| compound | space group | case | observed | functional | remark | highest Γ-point phonon frequency [cm⁻¹] |
|---|---|---|---|---|---|---|
| Li2BiSbTe4 | P2/m | - | - | DFT (PBEsol) | without LO-TO splitting | 216 |
| monoclinic AgNCO | P2_1/m, No. 11 | - | highest zone-centre phonon 2152 cm⁻¹ (powder, FT-IR absorption) | rVV10 | without LO-TO splitting | 2193 |
| cubic La3CAs | Pm-3m, No. 221 | - | - | DFT (PBEsol) | without LO-TO splitting | 296 |
| LiHgBiF6 | P3 | +0.5% uniaxial strain along [0001] | - | DFT (PBEsol) | without LO-TO splitting | 405 |
| tetragonal ScInN2 | P4/nmm, No. 129 | - | - | DFT (PBEsol) | without LO-TO splitting | 587 |
| hexagonal ZrPtIn | P6_3/mmc, No. 194 | - | - | DFT (PBEsol) | without LO-TO splitting | 202 |
| tetragonal MgBeGe2P4 | I-4, No. 82 | -3.6% biaxial strain in the (001) plane, other dimensions held | - | DFT (PBEsol) | without LO-TO splitting | 611 |
| tetragonal Sr2CaInN | P4/mmm, No. 123 | - | - | DFT (PBEsol) | without LO-TO splitting | 268 |
| rhombohedral BaNiSn2 | R-3m, No. 166 | - | - | hybrid DFT (HSE06) | without LO-TO splitting | 180 |
| Ti3Si4C7 | R3m | -2% biaxial strain in the (10-10) plane | - | DFT (PBEsol) | without LO-TO splitting | 879 |
| GaAl5N4P2 | P3m1 | - | - | PET-OMAD-S (machine-learned potential) | without LO-TO splitting | 726 |
| monoclinic Sn4S7Te | Pm, No. 6 | - | - | rVV10 | without LO-TO splitting | 315 |
| delafossite CuInO2 | R-3m | +2.4% shear strain between [0001] and [1-100] | unstrained CuInO2 (3-layer polytype, R-3m): highest zone-centre phonon 678 cm⁻¹ (powder, Raman) | PBE0 | without LO-TO splitting | 677 |
| LiSrCuF6 | P312 | +2.25% uniaxial strain along [1-100] | - | DFT (r2SCAN) | without LO-TO splitting | 517 |
| tetragonal LaAs2O4I | P4/mmm, No. 123 | - | - | hybrid DFT (HSE06) | without LO-TO splitting | 544 |
| tetragonal lead(IV) oxide (PbO2) | I4_1/amd, No. 141 | +3% biaxial strain in the (100) plane | unstrained PbO2 (P42/mnm): highest zone-centre phonon 653 cm⁻¹ (Raman) | DFT (PBEsol) | without LO-TO splitting | 624 |
| Cd2Pb3S2Te3 | R3m | - | - | PET-OMAD-S+D3(BJ) (machine-learned potential) | without LO-TO splitting | 271 |
| monoclinic selenium oxydifluoride (SeOF2) | P2_1/m, No. 11 | at 4 GPa | - | PET-OMat-S+D3(BJ) (machine-learned potential) | without LO-TO splitting | 990 |
| cubic CaIr3B | Pm-3m, No. 221 | - | - | DFT (r2SCAN) | doubtful; without LO-TO splitting | 584 |
| tetragonal PdIn2 | I4/mcm, No. 140 | -0.8% biaxial strain in the (100) plane | - | hybrid DFT (HSE06) | without LO-TO splitting | 197 |
| orthorhombic mercury(II) fluoride (HgF2) | Pnma, No. 62 | +1% uniaxial strain along [100] | - | DFT (r2SCAN) | without LO-TO splitting | 385 |
| trigonal Sn3NbS2Se3 | P3m1, No. 156 | - | - | rVV10 | without LO-TO splitting | 323 |
| tetragonal Ru2AlGa | P4/mmm, No. 123 | - | - | HSE12 | without LO-TO splitting | 326 |
| trigonal Hf2Ta3NbC6 | P-3m1, No. 164 | - | - | DFT (PBEsol) | without LO-TO splitting | 702 |